Simulation summary

IrCoNi2Si4 (Pm) / MACE-MPA-0 (machine-learned potential) / volume 12.7 Å³/atom
monoclinic Th2N2BrCl (P21/m) / GGA-PBEsol (remark: doubtful) / hole mass (harmonic mean over directions) 1.121 m_e
TaMo2N3 (P-3m1), at 3 GPa / r²SCAN / density of states within about 0.2 eV of the Fermi level 0.544 states/eV per atom
ZrMo3Te8 (Pm) / rVV10 / lattice constant a 6.646 Å / lattice constant b 3.582 Å / lattice constant c 13.77 Å / density 7.104 g/cm³ / mean distance to the nearest neighbour 2.803 Å / β of the conventional cell 93.63 °
GaY2BP4 (Pm) / PET-MAD-S 1.6 (machine-learned potential) (remark: without LO-TO splitting) / highest zone-center phonon frequency 696 cm-1
rhombohedral Mg4CdS3Se2 (R3m) / r²SCAN / formation energy -1.42 eV/atom
tetragonal MgSnO2 (P4mm) / SevenNet-0 (machine-learned potential) (remark: doubtful: it includes the strain energy of another functional's geometry) / formation energy -1.76 eV/atom
monoclinic MoWGe2Si2 (Cm) / PET-OMat-S (machine-learned potential) / shear modulus (Hill average) 138.1 GPa / Young's modulus (Hill average) 330.6 GPa / Poisson's ratio (Hill average) 0.197 / longitudinal speed of sound in a polycrystal 6.310 km/s / transverse speed of sound in a polycrystal 3.876 km/s / elastic Debye temperature 522.4 K
tetragonal VTaN2 (P4/mmm) / WC / mean Fermi velocity 5.032 10⁵ m/s
tetragonal lanthanum tantalate (LaTaO4) (P-4m2) / MACE-MPA-0 (machine-learned potential) / volume 12.6 Å³/atom; vs measured: LaTaO4 (Cmc21): volume = 13.70 Å³/atom (diffraction)
hexagonal copper(II) telluride (CuTe) (P63/mmc) / GGA-PBEsol / calculated band gap 0.00 eV
FeB-type NiY (Pnma) / r²SCAN / density of states within about 0.2 eV of the Fermi level 0.674 states/eV per atom
rhombohedral Al2BiScO6 (R3) / GGA-PBE / lowest optical phonon at the zone centre (negative if imaginary) 126.4 cm⁻¹ / mean electronic relative permittivity 5.241 / long-wavelength refractive index (mean over directions) 2.289 / birefringence (extraordinary less ordinary index) -0.023
rhombohedral TiSi4C5 (R3m) / PET-MAD-S 1.6 (machine-learned potential) / lowest optical phonon at the zone centre (negative if imaginary) 121.8 cm⁻¹
Sc2InGaO6 (P-3m1), +1.6% biaxial strain in the (0001) plane / MACE-MPA-0+D3(BJ) (machine-learned potential) / energy relative to the unstrained cell 6.865 meV/atom / mean in-plane stress, positive in tension 5.394 GPa
orthorhombic Ti2ZrHfO8 (Cmm2), uniaxial strain ε = -1% along [100] / GGA-PBEsol / lowest optical phonon at the zone centre (negative if imaginary) -32.47 cm⁻¹
orthorhombic MnFe2As2O10 (Fddd) / PBE+U / formation energy -1.52 eV/atom
CsBaBr3 (Pnma), on the lattice of CsSrBr3 / HSE06@PBE / calculated band gap 5.88 eV
orthorhombic calcium carbonate (CaCO3) (Ama2), pressurized to 10 GPa / GGA-PBE (remark: without LO-TO splitting) / highest zone-center phonon frequency 1583 cm-1; vs measured: CaCO3 (Pnma) at ambient pressure: highest zone-centre phonon = 1575 cm⁻¹ (298 K, Raman spectroscopy)
triclinic Mn2SrSi2O8 (P1) / PBE+U / formation energy -2.80 eV/atom
HfMoN2 (P-6m2) / LAK / volume 11.2 Å³/atom
face-centered cubic titanium / PET-OMat-S (machine-learned potential) / longitudinal speed of sound in a polycrystal 5.343 km/s / transverse speed of sound in a polycrystal 2.729 km/s / elastic Debye temperature 352.5 K; vs measured: Ti (P63/mmc): longitudinal speed of sound = 5.99 km/s (298 K); Ti (hcp, P63/mmc): Debye temperature = 426 K (0 K, calorimetric); Ti (phase not stated): transverse speed of sound = 3125 m/s (polycrystal, 293 K, isotropic, unbounded solid)
orthorhombic AlIn2As2Sb (Imm2) / PET-OMAD-S (machine-learned potential) / volume 28.4 Å³/atom
GaP (R-3m) / LDA (remark: without LO-TO splitting) / highest zone-center phonon frequency 462 cm-1; vs measured: GaP (F-43m): highest zone-centre phonon = 366 cm⁻¹ (300 K, infrared reflectivity)
trigonal In4Cu7Ni (P-3m1), pressurized to 16 GPa / r²SCAN / volume 13.2 Å³/atom
tetragonal VBe12 (I4/mmm) / revTPSS / density of states within about 0.4 eV of the Fermi level 0.216 states/eV per atom / spin polarisation near the Fermi level -1.99 % / largest spin moment on one atom 0.437 μB
monoclinic NbTi2Zr2N5 (C2/m), -2% (001) biaxial strain / r²SCAN / longest distance from Ti to its first shell of neighbours 2.200 Å / strain normal to the (001) plane 1.423 %
ReSSe, isolated sheet / GGA-PBEsol / density of states within about 0.2 eV of the Fermi level 0.536 states/eV per atom
orthorhombic Pb3SeO6 (Cmcm), pressurized to 1.5 GPa / r2SCAN+rVV10 / calculated band gap 2.30 eV
tetragonal Ni7Co2Fe3 (P-4m2), +2.4% biaxial strain parallel to (001), zero out-of-plane strain / GGA-PBEsol / mean distance to the nearest neighbour 2.479 Å / shortest distance from Co to its first shell of neighbours 2.474 Å / longest distance from Co to its first shell of neighbours 2.535 Å
zinc aluminate spinel (Fd-3m), -3% (001) biaxial strain / GGA-PBE / static dielectric constant 8.9; vs measured: unstrained ZnAl2O4 (Fd-3m): static permittivity = 8.5 (ceramic, at 12.3 GHz)
normal spinel Mg2SnO4 (Fd-3m) / GGA-PBEsol (remark: doubtful: it includes the strain energy of another functional's geometry) / formation energy -2.35 eV/atom